Calculated properties

C₂₈H₃₂ZnO₉ [C2] (on the lattice of C28H32CdO9) was studied in GW (G0W0@r2SCAN), where its calculated direct gap Eg,dir equals 5.088 eV. CoNiCu [I4mm] was studied in revTPSS, where its net magnetic moment μ equals 0.74 μB/atom. Within HSE06+D3, phenanthrene (C₁₄H₁₀) (at 1 GPa) is found to have an a-axis length of 8.242 Å, a lattice constant b of 5.786 Å, a unit-cell parameter c of 9.125 Å, a D_calc of 1.370 g cm⁻³, an average nearest-neighbour interatomic distance of 1.135 Å and a minimum first-shell coordination distance d_min of H of 1.079 Å. When C14H10 (P21) is measured, a = 8.472, b = 6.166, c = 9.467 Å (on the paper's own axes). CoGa₂Al₆ [P6̄2m] was studied in DFT-HSE06, where its calculated band gap Eg equals 0.00 eV. Within MACE-MPA-0 (machine-learned potential), Eu4La4Sb3As [Amm2] (remark: without LO-TO splitting) is found to have a highest optical phonon frequency at Γ of 124 cm⁻¹. Within r2SCAN+D3(BJ), AgBiS2 [R3m] is found to have a calculated direct gap Eg,dir of 1.830 eV. TiZnCu [P6/mmm] was studied in PET-OMAD-S (machine-learned potential), where its volume equals 13.5 Å3/atom. CuCdAlSe₃ [Cm] was studied in SevenNet-l3i5 (machine-learned potential), where its ΔHf equals -0.62 eV per atom.